optPBE-vdW gives the hexagonal KLuO2 (11-20) surface [P6_3/mmc] (5.0 Å thick film) a theoretical smallest direct gap of 1.189 eV.

HSE06 predicts that a (100) slab of CoGe2 (approximately 7 Å thick) has a theoretical band gap of 0.00 eV.

vdW-DF gives the rhombohedral Rh4Sc2SnZn (10-10) surface [R-3m] (6.4 Å thick film) (remark: doubtful: it includes the strain energy of another functional's geometry) a surface energy of 1.73 J/m².

WC predicts that the rhombohedral AgCl (11-20) surface [R3m] (8.4 Å thick film) has an electron affinity of 4.76 eV. In experiments on AgCl (Fm-3m), the electron affinity is 3 eV.

HSE06 predicts that sulfur incorporated on the oxygen sublattice (S_{O}) in tetragonal Ba2O6SnZr [I4/mmm] (1 in every 18 substituted) (remark: doubtful: it includes the strain energy of another functional's geometry) has a substitution energy of 3.78 eV.

PBEsol gives a neutral iodine monovacancy (V_{I}) (next to 1 Cs, 3 In and 2 K) in monoclinic CsI4In2K [P2/m] (32-atom host supercell) a theoretical widest gap near the Fermi level of 1.425 eV and a theoretical gap between filled and empty levels of 0.366 eV.

BEEF-vdW predicts that monoclinic Cu8Nb3V [C2/m] has a theoretical band gap of 0.00 eV.

HSE06 predicts that cubic Ag16Bi3Ca4Sb [P-43m] has a volume of 21.8 Å³ per atom.

HSE06 gives monoclinic As3B4Ge4PSi4 [P2] a theoretical band gap of 0.62 eV.

HSE06 gives tetragonal MgP2 [P4_32_12] a theoretical widest gap near the Fermi level of 2.150 eV and a theoretical gap between filled and empty levels of 2.150 eV.

vdW-DF-cx gives an isolated sheet of orthorhombic Se4SnZr [Imm2] (1-layer slab) (remark: doubtful: it includes the strain energy of another functional's geometry) a formation energy of -0.78 eV per atom.

r²SCAN gives a neutral In-on-Sc antisite (site 1 of 4) in Sc4InAl2N7 [Cm] (42-atom cell, from the pure elements) a formation energy of 4.78 eV.

r²SCAN+D3(BJ) gives vanadium incorporated on the molybdenum sublattice (next to 2 S, 3 Se and 1 Te) in monoclinic Mo4S2Se5Te [Pm] (1 in every 16 substituted) a substitution energy of -0.02 eV.

r²SCAN+D3(BJ) gives Cl substituting for Te in skippenite (Bi2Se2Te) [R-3m] (25% Cl) a theoretical widest gap near the Fermi level of 0.607 eV and a theoretical gap between filled and empty levels of 0.000 eV. Experimentally, undoped Bi2Se2Te (alloy, R-3m) has a band gap of 0.25 eV (ARPES at 10-80 K).

HSE06 predicts that the monoclinic BiCa2F (110) surface [P2_1/c] (10.6 Å thick film) has a surface energy of 0.63 J/m².

HSEsol gives the orthorhombic Au6Cu5 (001) surface [Immm] (5.9 Å thick film) (remark: doubtful) a work function of 4.96 eV.

r²SCAN+D3(BJ) gives a neutral Ba vacancy (next to 2 S, 3 Se and 1 Te) in Ba6SSe3Te2 [C2/m] (36-atom cell, from the pure elements) (remark: doubtful: it includes the strain energy of another functional's geometry) a formation energy of 7.29 eV.

r²SCAN+rVV10 predicts that chalcopyrite-type P2SiZn has a theoretical widest gap near the Fermi level of 1.514 eV and a theoretical gap between filled and empty levels of 1.514 eV. As measured, P2SiZn (I-42d) has a band gap of 2.07 eV (chalcopyrite).

HSE06 gives the B8 MgTe (11-20) surface (6.3 Å thick film) an electron affinity of 4.25 eV.

SevenNet-l3i5 (machine-learned potential) predicts that tetragonal Au4BiPd5 [P4/mmm] has an elastic constant C11 of 125.2 GPa, an elastic constant C12 of 139.2 GPa, an elastic constant C13 of 104.6 GPa, an elastic constant C33 of 114.2 GPa and an elastic constant C44 of 20.44 GPa.

PBEsol predicts that a (001) film of PtCu2 (about 11 Å thick) has a theoretical band gap of 0.00 eV.

HSE06 gives arsenic incorporated on the germanium sublattice (As_{Ge}) (site 1 of 3) in tetragonal AlBa2Ge4Mg3 [P-4m2] (doped with 25% arsenic) a density of states within about 0.4 eV of the Fermi level of 0.188 states/eV per atom.

HSE06 predicts that a neutral hydrogen monovacancy (V_{H}) in cubic HPd3Tl [Pm-3m] (40-atom host supercell) has a density of states within about 0.4 eV of the Fermi level of 0.121 states/eV per atom.

PBEsol gives a neutral zirconium monovacancy (V_{Zr}) (15-fold site) in orthorhombic InNZr3 [Cmcm] (supercell size: 30 atoms, reference: pure elements) a formation energy of 3.45 eV.